According to r2SCAN meta-GGA, MgLi2SiS4 in Aem2, No. 39 has an onset of strong absorption (10 per μm) of 3.750 eV, a reflectance at 589 nm of 15.46 %, a refractive index at 589 nm of 2.291, an extinction coefficient at 589 nm of 0.095, a refractive index at 193 nm of 2.376 and an extinction coefficient at 193 nm of 1.282.
According to GGA-PBEsol, monoclinic AgCNS (-1.5% (100) biaxial strain, out-of-plane dimension fixed) has an energy relative to the unstrained cell of 1.634 meV/atom and a mean in-plane stress, positive in tension of -0.862 GPa.
According to r2SCAN meta-GGA, Ag2HfSeO6 in R3, No. 146 has an energy of formation of -1.4 eV per atom.
At the PET-MAD-S 1.6 (machine-learned potential) level, the In-Sn-Bi compound In9SnBi2 in P4/mmm, No. 123 (+0.5% biaxial strain parallel to (001)) shows a volume of 27 Å³ per atom.
According to HSE06+D3(BJ), the niobium sulfide NbS2 in R-3m, No. 166 has a computed band gap of 0.0 eV. When NbS2 (phase not stated) is measured, the band gap is 0 eV (a metal, no gap).
At the HSE06 hybrid DFT level, Ti2MoCN2 in I4mm, No. 107 (under 8 GPa) shows a density of states within about 0.4 eV of the Fermi level of 0.313 states/eV per atom.
According to rVV10, Pb4Sb6S13 in P1, No. 1 has a hole mass (harmonic mean over directions) of 1.105 m_e.
At the HSE06 hybrid DFT level, Ga3Al5As3Sb5 in R3m, No. 160 shows a computed smallest direct gap of 0.422 eV.
At the HSE06+D3(BJ) level, C4H9N7 in P21/m shows a computed band gap of 6.5 eV.
According to r2SCAN meta-GGA, the titanium sulfide Ti3S in P6_322, No. 182 has a bulk modulus of 126 GPa.
According to SevenNet-l3i5 (machine-learned potential), the rhenium palladium oxide RePdO4 in P2_1/c, No. 14 has a volume of 12 Å³ per atom.
At the PET-OMAD-S (machine-learned potential) level, the Au-Ni-In compound Au3Ni4In2 in C2/m, No. 12 (+2% biaxial strain parallel to (001)) shows an energy relative to the unstrained cell of 7.711 meV/atom and a mean in-plane stress, positive in tension of 4.160 GPa.
According to GGA-PBEsol, ordered Cs0.5Rb1.5S in P-4m2, No. 115 has a hole mass (harmonic mean over directions) of 2.097 m_e, a shear modulus (Hill average) of 7.27 GPa, a Young's modulus (Hill average) of 19.10 GPa, an elastic constant C11 of 26.46 GPa and an elastic constant C12 of 14.38 GPa.
According to PET-MAD-S 1.6 (machine-learned potential), the silver copper fluoride Ag3CuF8 in R-3m, No. 166 has a lowest optical phonon at the zone centre (negative if imaginary) of 61.92 cm⁻¹.
At the r2SCAN meta-GGA level, the zirconium sulfide ZrS in P4/nmm, No. 129 (+1.5% biaxial strain parallel to (110)) shows a volume of 18 Å³ per atom. When unstrained ZrS (P4/nmm) is measured, the volume is 19.88 Å³/atom (diffraction).
According to PET-OMAD-S (machine-learned potential), the indium zinc telluride In2ZnTe2 in P2_1/m, No. 11 (remark: without LO-TO splitting) has a top optical phonon of 173 cm⁻¹.